First-principles data

DFT-LDA predicts that In2ScAl5N8 in Cm has a hole mass (harmonic mean over directions) of 1.235 m_e.
In the lab, unstrained Bi2O2Se (I4/mmm) shows an electron mass of 0.37 m_e (along c). GGA-PBEsol gives bismuth oxyselenide (Bi2O2Se) in I4/mmm (+1.5% [100] uniaxial strain, lateral dimensions fixed) (remark: doubtful: the gap is so narrow that the bands may be inverted) a mean electron effective mass of 0.15 m_e.
rev-vdW-DF2 gives manganese(III) iodide (MnI3) in P63/mcm (udud magnetic order) a largest spin moment on one atom of 3.644 μB, an energy relative to the parallel start of 18.89 meV per Mn atom and a density of states within about 0.4 eV of the Fermi level of 0.753 states/eV per atom.
GGA-PBEsol gives GaSeTe in P1 a formation energy of -0.26 eV/atom.
GGA-PBEsol predicts that MgAg2SiSe4 in I-42m (remark: without LO-TO splitting) has a highest zone-center phonon frequency of 404 cm-1.
WC gives CdZn7S5Se3 in P3m1 a calculated band gap of 1.14 eV.
vdW-DF2 predicts that ZrTa3Pt2Ge4 in Cm (+1% [001] uniaxial strain) has a density of states within about 0.2 eV of the Fermi level of 0.377 states/eV per atom.
GGA-PBEsol gives CoNi3Pd2 in P3m1 (on the lattice of CoNi3Cu2) a mean distance to the nearest neighbour of 2.393 Å and a mean distance from the Pd site to its 12 nearest neighbours of 2.546 Å.